Calculated properties

According to HSE06, GeMoO₄ (C2/m) (temperature: 300) (remark: without scattering by spins) has a lattice thermal conductivity in its best direction at 300 K by the Boltzmann equation in HSE06 of 31.76 W/(m K), a mean lattice thermal conductivity with one isotope of each element at 300 K by the Boltzmann equation in HSE06 of 30.05 W/(m K), a lattice thermal conductivity along a at 300 K by the Boltzmann equation in HSE06 of 25.15 W/(m K), a lattice thermal conductivity along b at 300 K by the Boltzmann equation in HSE06 of 31.76 W/(m K) and a lattice thermal conductivity along c at 300 K by the Boltzmann equation in HSE06 of 29.49 W/(m K). At the HSE06 level, Al₆C₃N₂ (R3̄m) (temperature: 300) shows a lattice thermal conductivity in its best direction at 300 K by the Boltzmann equation in HSE06 of 26.32 W/(m K), a mean lattice thermal conductivity with one isotope of each element at 300 K by the Boltzmann equation in HSE06 of 25.25 W/(m K), a share of the heat-carrying phonons' scattering that is by four-phonon collisions at 300 K by the Boltzmann equation in HSE06 of 6.4 %, a free path beyond which half of the heat is carried at 300 K by the Boltzmann equation in HSE06 of 37.1 nm, a lattice thermal conductivity along a at 300 K by the Boltzmann equation in HSE06 of 26.32 W/(m K) and a lattice thermal conductivity along b at 300 K by the Boltzmann equation in HSE06 of 26.32 W/(m K). At the HSE06 level, Lu2(CN2)3 (R-3c) shows a lattice thermal conductivity in its best direction at 300 K by the Boltzmann equation in HSE06 of 5.53 W/(m K). At the HSE06 level, ZnTe (temperature: 300) shows a lattice thermal conductivity in its best direction at 300 K by the Boltzmann equation in HSE06 of 17.38 W/(m K), a mean lattice thermal conductivity with one isotope of each element at 300 K by the Boltzmann equation in HSE06 of 18.04 W/(m K), a share of the heat-carrying phonons' scattering that is by four-phonon collisions at 300 K by the Boltzmann equation in HSE06 of 19.1 %, a free path beyond which half of the heat is carried at 300 K by the Boltzmann equation in HSE06 of 347.9 nm, a lattice thermal conductivity along a at 300 K by the Boltzmann equation in HSE06 of 17.38 W/(m K) and a lattice thermal conductivity along b at 300 K by the Boltzmann equation in HSE06 of 17.38 W/(m K). In experiments on it, the thermal conductivity is 18 W/(m K) (300 K). At the HSE06 level, Zn2GeSiP4 (I-4) (temperature: 300) shows a lattice thermal conductivity in its best direction at 300 K by the Boltzmann equation in HSE06 of 30.47 W/(m K), a mean lattice thermal conductivity with one isotope of each element at 300 K by the Boltzmann equation in HSE06 of 31.39 W/(m K), a share of the heat-carrying phonons' scattering that is by four-phonon collisions at 300 K by the Boltzmann equation in HSE06 of 6.0 %, a free path beyond which half of the heat is carried at 300 K by the Boltzmann equation in HSE06 of 654.7 nm, a lattice thermal conductivity along a at 300 K by the Boltzmann equation in HSE06 of 30.47 W/(m K) and a lattice thermal conductivity along b at 300 K by the Boltzmann equation in HSE06 of 30.47 W/(m K). According to HSE06, Mg4CdS5 (R3m) has a lattice thermal conductivity in its best direction at 300 K by the Boltzmann equation in HSE06 of 19.30 W/(m K) and a rise in the lattice thermal conductivity in HSE06 at 300 K with one isotope of each element of 4.8 %.